DFT results

[DFT-LDA] HfGeN2 (No. 129): density of electronic states g(E) within roughly 0.2 eV on either side of the Fermi level = 0.185 states/eV per atom
[PBE0] Ba2LuNbO6 (Fm-3m): calculated energy gap = 5.16 eV
[HSE06@PBE] LaLuAl2O6 (I-42m): calculated energy gap = 5.59 eV
[optB88-vdW] GaP (Fmm2): softest optical mode frequency at q = 0 (negative if unstable) = -167.2 1/cm
[r2SCAN meta-GGA] MoTe2, sheet: average in-plane Young's modulus of the sheet = 82.13 N/m
[GGA-PBEsol] AlAg3Co2 (No. 10): magnetization M = 0.32 μB per atom
[PBE+D3(BJ)-ATM] LiScS2 (R-3m), -3% biaxial strain in the (0001) plane: average volume per atom = 16.4 A^3/atom
[PBE+D3(BJ)] trigonal tellurium, -0.5% biaxial strain in the (10-10) plane: unit-cell parameter c = 5.933 angstrom, ρ_calc = 6.707 g/cc, average nearest-neighbor distance = 2.907 angstrom, shortest Te nearest-neighbour distance = 2.906 angstrom, first-shell Te bond distance (max.) = 2.908 angstrom, strain along the (10-10) plane normal = 0.597 % [expt.: unstrained Te (hexagonal (trigonal symmetry), P3121): density 6.24 g/cm³ (298 K); unstrained Te (α, P3121): a = 4.45, c = 5.93 Å]
[SCAN] FeVS2F2 (No. 25) (remark: doubtful: it includes the strain energy of another functional's geometry): formation energy from the elements = -1.50 eV/atom
[GGA-PBEsol] ordered In2S2.5Se0.5 (No. 5), +1% uniaxial strain along [100], other dimensions held: calculated energy gap = 0.29 eV
[GGA-PBE] SbVS4, sheet, on the lattice of SbVSe4: magnetization M = 0.06 μB per atom
[GGA-PBE] Hg6SSe5 (Cm): average volume per atom = 30.2 A^3/atom
[rSCAN] Ag2LaLi (No. 123), +0.8% uniaxial strain along [110]: calculated energy gap = 0.00 eV
[MACE-MPA-0 (machine-learned potential)] ordered Ge0.875Si0.125 (No. 38): formation energy from the elements = 0.00 eV/atom
[GGA-PBE] LuYSi2O7 (No. 5), +2.25% uniaxial strain along [010]: average volume per atom = 13.2 A^3/atom
[GGA-PBE] PbGeSSe (No. 25): average volume per atom = 26.7 A^3/atom
[GGA-PBEsol] LaCeMg2 (No. 225): magnetization M = 0.22 μB per atom
[GGA-PBE] ordered RuGe0.5Si0.5 (No. 4), +0.75% uniaxial strain along [010]: average volume per atom = 14.0 A^3/atom
[PET-OMat-S (machine-learned potential)] ordered NiGe0.5Si0.5 (No. 4): average volume per atom = 12.3 A^3/atom
[GGA-PBE] VS2, sheet: electron affinity χ = 5.81 eV
[PBE+D3] chalcopyrite magnesium silicon diphosphide (No. 122), -1.5% biaxial strain in the (001) plane: CBM effective mass = 0.34 mₑ
[rev-vdW-DF2] ordered Sn0.375Ge0.625Se0.875Te0.125 (No. 6): harmonic average of the effective mass of holes over crystal directions = 0.358 mₑ
[GGA-PBEsol] Ni8CoFe2Mn (No. 12), +1% uniaxial strain along [100]: magnetization M = 1.27 μB per atom
[DFT-LDA] Ge2SiN4 (No. 9): CBM effective mass = 0.33 mₑ
[HSE06@PBE] 2H-tin(IV) sulfide (No. 164): calculated energy gap = 2.05 eV [expt.: band gap 2.21 eV (single crystal, grown by chemical vapor transport)]
[PET-OMat-S (machine-learned potential)] GeSi2N4 (No. 160), +3% uniaxial strain along [0001]: elastic strain energy = 14.97 meV per atom, stress along the uniaxial loading direction (positive for tension) = 17.51 GPa
[GGA-PBEsol] K2TaCl6 (Fm-3m), at 2 GPa: lattice constant a = 9.492 angstrom, ρ_calc = 3.665 g/cc, average nearest-neighbor distance = 2.594 angstrom, shortest Ta nearest-neighbour distance = 2.376 angstrom, first-shell Ta bond distance (max.) = 2.376 angstrom, ΔV/V0 = -8.620 % [expt.: K2TaCl6 (cubic K2PtCl6-type, Fm-3m) at ambient pressure: a = 9.979 Å (300 K, powder XRD); K2TaCl6 (phase not stated) at ambient pressure: density 3.017 g/cm³]
[GGA-PBEsol] ordered In0.5Ga0.5Sb (No. 156), -3.6% biaxial strain in the (10-10) plane: average volume per atom = 30.2 A^3/atom
[GGA-PBEsol] LaPd2Si (R-3m): density of electronic states g(E) within roughly 0.2 eV on either side of the Fermi level = 0.534 states/eV per atom, average Fermi velocity = 5.649 10⁵ m/s
[GGA-PBEsol] NaI (sodium iodide) (No. 225), +1.6% biaxial strain in the (110) plane: softest optical mode frequency at q = 0 (negative if unstable) = 102.5 1/cm, orientationally averaged electronic relative permittivity εr,∞ = 3.450, polarization-averaged long-wavelength refractive index = 1.857 [expt.: unstrained NaI (Fm-3m): refractive index 1.74 (at 1000 nm); unstrained NaI (NaCl type, Fm-3m): electronic permittivity 2.91]
[PBE0@PBE] ordered Ga0.5Al0.5Sb0.25P0.25As0.5 (No. 5): calculated energy gap = 2.08 eV
[MACE-MPA-0 (machine-learned potential)] KLiTa2O6 (R3): C11 = 151.5 GPa, C12 = 9.11 GPa, C13 = 33.10 GPa, C33 = 199.5 GPa, C44 = -40.94 GPa